First-principles data

At the r2SCAN level, zircon-type ScVO4 (I41/amd) shows an elongation of the equilibrium crystal shape of 1.28, a flatness of the equilibrium crystal habit of 1, a Wulff area ratio A_{hkl}/A_total for the dominant form of 46 %, a Wulff-averaged surface energy of 0.746 J/m², an E_f of a 5 nm nanoparticle of -3.065 eV per atom and a particle sphericity from the Wulff construction of 0.90. Experiment gives InCuS2 (I-42d) a formation enthalpy of -221.7 kJ/mol. According to r²SCANh, chalcopyrite InCuS2 has a formation energy from the elements of -0.69 eV per atom. According to r2SCAN, the point defect P(i) in GdCa2O3 (P-3m1) (remark: with one O atom pushed out of its site, with the framework broken) has a binding energy of an extra phosphorus atom to the host lattice of -0.41 eV. Measurements on GaMo3 (Pm-3n) find a formation enthalpy of -66.4 kJ/mol, or -0.172 eV/atom (powder, high-temperature direct synthesis calorimetry). At the r2SCAN level, A15 GaMo3 shows a formation energy from the elements of -0.19 eV per atom. According to r2SCAN, CrV72Ge23N24 (Fmm2) has a crystallographic density Dx of 6.73 g/cm³, a decomposition energy ΔEd (compound minus competing phases) of 21 meV/atom, a cohesive energy (E_coh) of 5.33 eV per atom and a DOS(EF) of 0.61 per eV per atom. At the r²SCAN+rVV10 level, pyrite-type ZnSe2 (Pa-3) shows a crystallographic density Dx of 5.99 g/cm³, a decomposition energy ΔEd (compound minus competing phases) of 109 meV/atom and a cohesive energy (E_coh) of 2.79 eV per atom. At the r2SCAN level, La4Au3Ge (Pmm2) shows a shear elastic modulus of 19 GPa and a tensile modulus of 51 GPa. According to r²SCAN+rVV10, AlNd4Se3 (I4/mmm) has a shear elastic modulus of 41 GPa and a tensile modulus of 103 GPa. According to r2SCAN, Zn2Pd3Er (P-3m1) has a shear elastic modulus of 29 GPa and a tensile modulus of 80 GPa. According to r2SCAN, Hf2CSb (P6_3/mmc) has a crystallographic density Dx of 11.75 g/cm³, a decomposition energy ΔEd (compound minus competing phases) of 25 meV/atom, a cohesive energy (E_coh) of 6.55 eV per atom and a DOS(EF) of 0.43 per eV per atom. According to RPBE, a (20-21) slab of SnCo (P6/mmm) (non-spin-polarized) has a specific surface energy of 1.08 J/m². In the lab, MgSr2Si2O7 (P-421m) shows a formation enthalpy of -921.74 kcal/mol (298 K). At the r2SCAN level, Sr-åkermanite (MgSr2Si2O7) shows a formation energy from the elements of -3.25 eV per atom. In experiments on TaSi2 (P6422), the work function is 4.75 eV. At the r2SCAN level, a (10-13) slab of hexagonal TaSi2 shows a work function of 4.73 eV. At the r2SCAN level, CuAu-I ordered In0.5Ga0.5As shows an average volume per atom of 25.5 Å3/atom. According to r2SCAN, Nb4ZrCu8Y3Sr8O32 (Cm) has a formation energy from the elements of -2.62 eV per atom. According to r²SCAN+rVV10, Al2BaSb2O7 (R32) has a crystallographic density Dx of 4.46 g/cm³, a decomposition energy ΔEd (compound minus competing phases) of 26 meV/atom and a cohesive energy (E_coh) of 5.49 eV per atom.